* Fe5CoNi2 (space group Cmm2): MACE-MPA-0 (machine-learned potential) V/N 12 Å3/atom
* Hf1 O4 Zr1 (space group P21/m): SevenNet-l3i5 (machine-learned potential) V/N 12 Å3/atom
* Ni1 O1 (space group Fm-3m): GGA-PBE (remark: not the ground state; doubtful) V/N 9 Å3/atom; vs expt.: volume = 9.08 Å³/atom (diffraction)
* N5 Sc3 Y2 (space group C2/m): GGA-PBE V/N 13 Å3/atom